{"compound": "indium bismuthide", "space_group": "P-6m2, hexagonal", "system": "-2% [0001] uniaxial strain", "experimental value": "unstrained InBi (P4/nmm): volume 29.88 Å³/atom (diffraction)", "method": "PET-OMAD-S (machine-learned potential)", "remark": "doubtful: it relaxed to a cell whose proportions differ from the given one's by over 8%", "cell volume per atom [Å3/atom]": 28.1}
{"compound": "iodine", "space_group": "I4/mmm, tetragonal", "system": "at 6 GPa", "experimental value": "I (Cmce) at ambient pressure: volume 41.15 Å³/atom (100 K, diffraction)", "method": "r²SCAN+D3(BJ)", "cell volume per atom [Å3/atom]": 31.6}
{"compound": "ordered Be2MgSe0.5Te2.5", "space_group": "Cm, monoclinic", "method": "DFT (PBEsol)", "cell volume per atom [Å3/atom]": 24.5}
{"compound": "Ga3Y", "space_group": "Pm-3m, cubic", "method": "MACE-MPA-0 (machine-learned potential)", "cell volume per atom [Å3/atom]": 19.6}